Computed values

HfZrSnS6 in P3m1 | r²SCAN | density: 4.992 g cm⁻³ | average nearest-neighbour interatomic distance: 2.645 angstrom | a-axis length: 4.401 angstrom | length of lattice vector c: 11.52 angstrom | average first-shell bond length around the S site: 2.966 angstrom
CuSb in P21/m, at 2 GPa | DFT-LDA | DOS within ~0.2 eV of EF: 0.409 states/eV per atom | average vF: 9.608 10⁵ m/s
Zr2AlO in P63/mmc | r2SCAN+rVV10 | mean atomic volume: 15.9 Å³ per atom
NbW2 in Fd-3m | PET-OMAD-S (machine-learned potential) | bulk modulus B: 247 GPa
VPd5 in Cmmm | SOGGA | theoretical E_gap: 0.00 eV
YbCo2Ga2 in I4/mmm, -3% biaxial strain in the (001) plane, other dimensions held | mBEEF (remark: 4f levels left out) | theoretical E_gap: 0.00 eV
Fe2Au3Ge in P63/mmc | r²SCAN | magnetic moment per atom: 1.07 μB/atom
Li2CuAsS4 in I-42m | PBEsol+D3(BJ) | theoretical E_gap: 0.94 eV
Co2Al2Ge in P-3m1 | LAK | DOS within ~0.2 eV of EF: 0.613 states/eV per atom
GdPd2Si2 in I4/mmm, [001] axis strained uniaxially by -3% | HSE03 | theoretical E_gap: 0.00 eV
MgBe2Zn2S5 in R3m, (10-10)-plane biaxial strain: -1% | HSE | mean atomic volume: 17.9 Å³ per atom
Cd3Se2Te in P-3m1 | HSE | theoretical E_gap: 0.00 eV
Pt3ZrTeSe7 in P3m1, -3% uniaxial strain along [11-20] | GFN1-xTB (tight binding) | DOS within ~0.4 eV of EF: 0.484 states/eV per atom
Gd2Pd6In in P-3m1, +1.5% uniaxial strain along [0001], other dimensions held | GGA-PBEsol | spin polarisation in the vicinity of the Fermi level: -4.21 % | largest local spin magnetic moment μ_spin: 6.973 Bohr magnetons | E_strain: 1.874 meV atom⁻¹ | uniaxial tensile stress (negative in compression): 2.042 GPa
TaCo2Al5 in I4/mmm | AM05 (remark: doubtful: it includes the strain energy of another functional's geometry) | formation energy from the elements: -0.46 eV/atom
GdMn2Si2 in I4/mmm, (001)-plane biaxial strain: -0.8% | r²SCAN | magnetic moment per atom: 2.37 μB/atom; vs experimental value: unstrained GdMn2Si2 (ThCr2Si2 type, I4/mmm): saturation moment per atom = 0.874 μB (powder, 4.2 K, at 20 kOe, Faraday method)
Zr4Cd in C2/m | GGA-PBEsol | mean atomic volume: 21.9 Å³ per atom
GdScSi in I4/mmm, (001)-plane biaxial strain: +3% | r²SCAN | DOS within ~0.2 eV of EF: 0.440 states/eV per atom | spin polarisation in the vicinity of the Fermi level: 65.73 % | largest local spin magnetic moment μ_spin: 7.015 Bohr magnetons
ZrCrSi4C6 in Pmm2, [001] axis strained uniaxially by -1% | SCAN | magnetic moment per atom: 0.16 μB/atom
Ti4RuCu3 in Pmm2 | r²SCAN | formation energy from the elements: -0.17 eV/atom
BaTiRuO6 in P-31m | GGA-PBEsol | formation energy from the elements: -2.12 eV/atom
Nb2V3N5 in P-6m2 | PBEsol+DMFT | largest screened d-shell local moment in the paramagnetic phase: 0.075 Bohr magnetons | maximum instantaneous local moment of a d shell: 1.676 Bohr magnetons | quasiparticle mass enhancement: 1.179
ScTaC2 in Pmmn | r²SCAN | largest Sc–ligand distance in the first coordination shell: 2.364 angstrom
trigonal barium disilicide in P-3m1, [1-100] axis strained uniaxially by -2% | GGA-PBEsol | mean atomic volume: 24.3 Å³ per atom; vs experimental value: unstrained BaSi2 (P-3m1): volume = 25.20 Å³/atom (diffraction)